- TaMoRu3Ag3 [P-6m2]: r2SCAN+D3(BJ) formation enthalpy 0.31 eV per atom
- NaMoCl6 [R-3], +3% uniaxial strain along [0001], other dimensions held: PET-OMat-S (machine-learned potential) wavenumber of the lowest-lying optical phonon at the Brillouin zone centre (negative if imaginary) 45.52 cm⁻¹
- LaCoH6 [R-3m], -1% biaxial strain in the (0001) plane: r²SCAN (remark: without LO-TO splitting) highest Γ-point phonon frequency 1984 cm⁻¹
- Rb4AlGa3Si2Ge2 [Imm2], under uniaxial strain of +2.4% in the [001] direction, other dimensions fixed: HSE06 calculated minimum direct band gap 0.650 eV
- Mg2Zn2CdS5 [Cm]: PBEsol formation enthalpy -1.02 eV per atom
- Sc6AlN7 [Immm]: PBEsol wavenumber of the lowest-lying optical phonon at the Brillouin zone centre (negative if imaginary) 84.87 cm⁻¹
- Cd5HgTe6 [P3m1]: TASK electron effective mass 0.11 m0
- LiNbRhTl [F-43m]: PET-MAD-S 1.6+D3(BJ) (machine-learned potential) bulk modulus B0 142 GPa
- Mg2HgZn2Se5 [R3m], +1% [11-20] uniaxial strain: HSE06 wavenumber of the lowest-lying optical phonon at the Brillouin zone centre (negative if imaginary) 23.93 cm⁻¹
- In2Ga2AsP2Sb [P2]: r²SCAN shortest As–neighbor distance in the first coordination shell 2.501 Å, longest As–X distance (X = first-shell neighbor) 2.623 Å
- PtBiTe [Pmn21]: HSE06 bulk modulus B0 96 GPa
- Pt3Tl [Pm-3m]: PBEsol S-wave velocity of the polycrystalline material 1.722 km s⁻¹, Debye temperature from elastic wave velocities 227.5 K
- Rh3Sn [Pm-3m], at the lattice parameters of Ni3Sn: PBEsol electronic DOS in a window of about ±0.2 eV centered on the Fermi energy 0.791 states/eV per atom, average electron speed at the Fermi level 4.046 10⁵ m/s, Drude plasma energy ħω_p averaged over directions 5.899 eV, (ρλ)_avg over directions 7.351 10⁻¹⁶ Ω m²
- ZrSiO4 [P63mc]: DD-RSH-CAM calculated minimum direct band gap 9.313 eV
- AgIn2PSe2 [I-4m2], (001) biaxial strain, ε = +1%: optPBE-vdW E_strain 0.843 meV atom⁻¹, half-trace of the in-plane stress tensor (compression negative) 0.476 GPa
- RbKLiRhH6 [P3m1]: PBEsol (remark: doubtful: two programs disagree under PBEsol) optical birefringence (extraordinary minus ordinary) 0.065
- AgAlSiSe4 [I-4], -2% uniaxial strain along [001]: PBEsol E_strain 0.841 meV atom⁻¹, σ (uniaxial, tension positive) -0.551 GPa
- CsKRb2Mg4P4 [I4mm], (100) biaxial strain, ε = +2%: GW (G₀W₀@r2SCAN) calculated minimum direct band gap 2.488 eV
- Cu2CdSiSSe3 [Cm], +1.6% [100] uniaxial strain: HSE06 longest Cd–X distance (X = first-shell neighbor) 2.692 Å, average lateral strain -0.544 %
- ordered Sn0.25Si0.75 [Cm]: GFN1-xTB (tight binding) (remark: without LO-TO splitting) highest Γ-point phonon frequency 477 cm⁻¹
- AuCuIn2O4 [P-6m2], pressure: 4 GPa: PBEsol wavenumber of the lowest-lying optical phonon at the Brillouin zone centre (negative if imaginary) 31.01 cm⁻¹
- HfSHBr [R3m]: r2SCAN+D3(BJ) atomic volume 17.7 Å3/atom
- MgRh2NiC [P4/mmm]: WC formation enthalpy -0.25 eV per atom
- scheelite-type BaMoO4, (001) biaxial strain, ε = +0.75%: r²SCAN calculated bandgap 4.49 eV; vs expt.: unstrained BaMoO4 (scheelite, I41/a): optical gap = 4.5 eV (powder, ball-milled 5 h at 500 rpm, crystallite size 24 nm, UV-Vis absorption)
- Ra2TlTaO6 [Fm-3m]: r2SCAN-L (remark: doubtful) hole eff. mass (directional harmonic avg.) 0.844 m0
- ZnHgTi2O6 [R3]: PBEsol mean electronic dielectric constant ε∞ 6.540, zero-frequency electronic refractive index (directional average) 2.557, optical birefringence (extraordinary minus ordinary) -0.191
- Y4AgAl3 [I4/mmm]: r2SCAN-L atomic volume 23.5 Å3/atom
- Sb2Te2Se [P21/m]: PBEsol atomic volume 29.9 Å3/atom; vs expt.: Sb2Te2Se (R-3m): volume = 30.32 Å³/atom (302 K, diffraction)
- Sr4N2HCl [R-3m]: HSE06 wavenumber of the lowest-lying optical phonon at the Brillouin zone centre (negative if imaginary) 41.82 cm⁻¹
- Ba2OPo [P4/nmm]: PBEsol formation enthalpy -2.14 eV per atom
- CdHgZn2S4 [R3m]: r²SCAN electron effective mass 0.14 m0
- 1T-NbTe2, +2.25% [11-20] uniaxial strain: r2SCAN+D3(BJ) (remark: without LO-TO splitting) highest Γ-point phonon frequency 260 cm⁻¹; vs expt.: unstrained NbTe2 (monoclinic distorted 1T, C2/m): highest zone-centre phonon = 254.1 cm⁻¹ (Raman spectroscopy)